Calculated properties

When B2 MgAg is calculated with PET-MAD-S 1.6 (machine-learned potential), the average volume per atom is 18 Å³ per atom. Measurements on it find a volume of 18.00 Å³/atom (diffraction).
We ran DFT-LDA on InGa2AlP4 [P-42m] and found that its calculated lowest direct band-gap energy E_dir is 1.354 eV.